Simulation summary

As measured, AgNbO3 (phase not stated) has a band gap of 2.8 eV (approximate). With PBEsol, we obtain for T-phase AgNbO3 a calculated energy band gap of 0.79 eV.
With PBE+D3, we obtain for rhombohedral Sb (space group R-3m) (+2.4% biaxial strain in the (0001) plane) a lowest ω_opt(Γ) (< 0 if imaginary) of 83.23 cm^-1.
With PBEsol, we obtain for MnCoPtNi (space group Pmmm, #47) (-2.25% equibiaxial strain in (100)) a longest Pt–X distance (X = first-shell neighbor) of 2.568 Å and an out-of-plane strain ε_⊥ for the (100) orientation of 2.250 %.
With TASK, we obtain for wurtzite BP a directionally averaged hole effective mass (harmonic mean) of 0.296 mₑ.
With rev-vdW-DF2, we obtain for NbW2MoSe8 (space group Pmm2, #25) (+2% strain along the [001] axis, no transverse cell relaxation) (remark: doubtful: the average over energy may be far from the value at the Fermi level itself, and can even change the other way) a mean density of states in a window of roughly ±0.4 eV centred on E_F of 0.268 states/eV per atom.
Calculations on a 2D form of BeAl2S4 with HSE06@PBE yield a calculated lowest direct band-gap energy E_dir of 3.037 eV.
Calculations on ordered SbOBr0.5I0.5 (space group P4mm, #99) with PBE+D3(BJ) (remark: doubtful) yield a directionally averaged hole effective mass (harmonic mean) of 0.575 mₑ.
With PBE, we obtain for CaMnO2 (space group I41/amd, #141) a V/N of 12.4 Å³/atom.
Calculations on Ga2BP3 (space group Imm2, #44) with PBE+D4 yield a directionally averaged hole effective mass (harmonic mean) of 0.237 mₑ.
With r2SCAN+rVV10, we obtain for ordered Cd0.5Hg0.5HF (space group Cmmm, #65) a calculated energy band gap of 0.00 eV.
Calculations on Sm5Rh7CoSn15 (space group Pm, #6) with PBE yield a V/N of 21.7 Å³/atom.
Calculations on NaSrMn2F7 (space group Imma, #74) with PBE+U yield a formation energy per atom of -3.31 eV atom⁻¹.
With BLYP, we obtain for IrCo2Al (space group P4/mmm) a net spin moment of 0.62 μB per atom.
With PBEsol, we obtain for SnCd3Se2Te2 (space group C2/m, #12) (+2% equibiaxial strain in (001)) a lattice parameter a of 14.09 Å, a b-axis lattice constant of 4.266 Å, a unit-cell edge length c of 7.084 Å, a crystal density of 6.897 g cm⁻³, an average nearest-neighbour interatomic distance of 2.856 Å and a shortest Sn nearest-neighbour distance of 2.940 Å.
Calculations on chlorargyrite (AgCl) (+1.5% equibiaxial strain in (110)) with PBE yield a strain-induced change in total energy of 0.916 meV atom⁻¹ and a mean biaxial stress (tension positive) of 0.500 GPa.
With PET-OMAD-S (machine-learned potential), we obtain for hcp Mg (space group P63/mmc) (-1.6% biaxial strain in the (11-20) plane) a lowest ω_opt(Γ) (< 0 if imaginary) of 135.5 cm^-1.
With PET-MAD-S 1.6 (machine-learned potential), we obtain for Na4LiBr5 (space group I4/mmm) (+0.5% uniaxial strain along [001]) a V/N of 25.4 Å³/atom.
As measured, Pb2SO5 (C2/m) has a volume of 15.39 Å³/atom (diffraction). With SCAN, we obtain for lanarkite (Pb2SO5) a V/N of 15.3 Å³/atom.
With HSE06@PBE, we obtain for ordered Ge0.5Si2.5N4 (space group Pm, #6) (+0.5% equibiaxial strain in (010)) a calculated lowest direct band-gap energy E_dir of 5.714 eV.
Calculations on ordered InP0.6As0.4 (space group I-4m2, #119) with MACE-MPA-0 (machine-learned potential) (remark: without LO-TO splitting) yield a highest Γ-point phonon frequency of 313 cm^-1.
Experiment gives Cu2MnSnS4 (I-42m) an ordered moment of 4.28 μB (for Mn, at 2 K, by neutron diffraction, on a single crystal). Calculations on stannite-type Cu2MnSnS4 (+1.5% equibiaxial strain in (100)) with PBEsol yield a mean density of states in a window of roughly ±0.2 eV centred on E_F of 0.128 states/eV per atom, a spin polarization around the Fermi energy of 19.11 % and a largest local magnetic moment (spin contribution) of 3.998 Bohr magnetons.
With PET-MAD-S 1.6+D3(BJ) (machine-learned potential), we obtain for Li2CuSb (space group F-43m, #216) (+1% equibiaxial strain in (001)) a strain-induced change in total energy of 0.628 meV atom⁻¹ and a mean biaxial stress (tension positive) of 0.691 GPa.
With PBE, we obtain for ordered MgSe0.75S0.25 (space group Pm-3m, #221) a lowest ω_opt(Γ) (< 0 if imaginary) of 81.41 cm^-1, an average high-frequency dielectric constant of 6.247, a long-wavelength refractive index n_∞ averaged over polarisation directions of 2.499 and a birefringence (n_e − n_o) of 0.000.
Calculations on ordered Ga0.5Al1.5O3 (space group R3, #146) with BLYP yield a V/N of 9.3 Å³/atom.